Calculated properties

Crystal, Symmetry, Case, Theory, Remark, Result, experimental value
cubic AlCoNi, "F-43m, No. 216", -, GGA-PBEsol, -, D(E) averaged from about 0.2 eV below to about 0.2 eV above E_F 1.572 states/eV per atom; average band velocity magnitude at E_F 1.638 10⁵ m/s; spin polarisation of the electronic states near the Fermi level -65.86 %; largest local magnetic moment (spin contribution) 0.708 μB, -
monoclinic ordered Cd0.5Hg0.5Te, "Cm, No. 8", Cm atomic arrangement with 56% mixed pairs, GGA-PBE, doubtful: it includes the strain energy of another functional's geometry, formation enthalpy -0.3 eV atom⁻¹, -
orthorhombic AlIn2AsSb2, "Imm2, No. 44", pressure: 3 GPa, r²SCAN, -, atomic volume 29 Å³ per atom, -
tetragonal ZrGeO4, "P-4m2, No. 115", -, WC, without LO-TO splitting, ω_max(Γ) 704 cm^-1, "ZrGeO4 (I41/a): highest zone-centre phonon = 802 cm⁻¹ (powder, Raman spectroscopy)"
ordered In0.5Ga0.5Te, -, nanosheet, PBE+SOC, doubtful, CBM effective mass 0.12 m₀, -
trigonal AlScBN3, "P3m1, No. 156", -, r²SCAN+rVV10, doubtful, CBM effective mass 2.24 m₀, -
WCrN2, P3m1, on the lattice of WMoN2, WC, -, magnetization M 0.5 μB/atom, -
PtCu3, Pm-3m, -, LAK, -, D(E) averaged from about 0.2 eV below to about 0.2 eV above E_F 0.388 states/eV per atom, -
LiPd2Pb, Fm-3m, on the lattice of LiPd2Ge, rSCAN, -, D(E) averaged from about 0.2 eV below to about 0.2 eV above E_F 0.331 states/eV per atom; average band velocity magnitude at E_F 9.850 10⁵ m/s, -
hexagonal ordered W0.5Mo0.5Se2, "P-6m2, No. 187", -, GW (G0W0@PBEsol), -, calculated E_g^dir 1.757 eV, "W0.5Mo0.5Se2 (alloy, P63/mmc): smallest direct gap = 1.6 eV (80 K, reflectance)"
rhombohedral NiAgAsBr, "R3m, No. 160", pressure: 4.5 GPa, GGA-PBE, -, D(E) averaged from about 0.2 eV below to about 0.2 eV above E_F 0.615 states/eV per atom; average band velocity magnitude at E_F 3.454 10⁵ m/s, -
monoclinic ordered Si0.5Ge2.5N4, "Pm, No. 6", under uniaxial strain of -1.5% in the [010] direction, PET-MAD-S 1.6 (machine-learned potential), -, atomic volume 12 Å³ per atom, -